DFT results

MgZr4InN2 (space group P-6m2) was studied in DFT (r2SCAN), where its bulk modulus B0 equals 120 GPa.
Al2O3 (space group C2/m) was studied in DFT (r2SCAN), where its bulk modulus B0 equals 143 GPa. As measured, Al2O3 (R-3c) has a bulk modulus of 253.5 GPa (295 K, Voigt-Reuss-Hill average of measured elastic constants).
NbNiAuAl (space group P4mm) was studied in DFT (r2SCAN), where its bulk modulus B0 equals 179 GPa.
Within DFT (r2SCAN), BaCuO2 (space group P63/mmc) is found to have a bulk modulus B0 of 53 GPa. Measurements on BaCuO2 (Im-3m) find a bulk modulus of 114 GPa.
chalcopyrite-type LiPN2 was studied in DFT (r2SCAN), where its bulk modulus B0 equals 145 GPa.
Within DFT (r2SCAN), Gd3Co3Ga (space group Cmcm) is found to have a bulk modulus B0 of 75 GPa.
Within DFT (r2SCAN), CaZr2Zn3 (space group P4/mmm) is found to have a bulk modulus B0 of 78 GPa.
Within DFT (r2SCAN), Sc2NiAg (space group Fm-3m) is found to have a bulk modulus B0 of 102 GPa.
Within DFT (r2SCAN), Mg6PdPt (space group R-3m) is found to have a bulk modulus B0 of 75 GPa.
Within r²SCAN+U, YCrO3 (space group Pnma) is found to have a bulk modulus B0 of 207 GPa. In experiments on it, the bulk modulus is 208.4 GPa.
TiNb2Zn6 (space group P6/mmm) was studied in DFT (r2SCAN), where its bulk modulus B0 equals 137 GPa.
Tl3SbSe3 (space group P213) was studied in r²SCAN+rVV10, where its bulk modulus B0 equals 24 GPa.
Within DFT (r2SCAN), Sc5AsSe4 (space group Immm) is found to have a bulk modulus B0 of 88 GPa.
Within DFT (r2SCAN), PrFe4B4 (space group P42/n) is found to have a bulk modulus B0 of 156 GPa.
Sc2Mg2Zn (space group I4/mmm) was studied in DFT (r2SCAN), where its bulk modulus B0 equals 56 GPa.
Within DFT (r2SCAN), SrLa5Mg6 (space group Immm) is found to have a bulk modulus B0 of 31 GPa.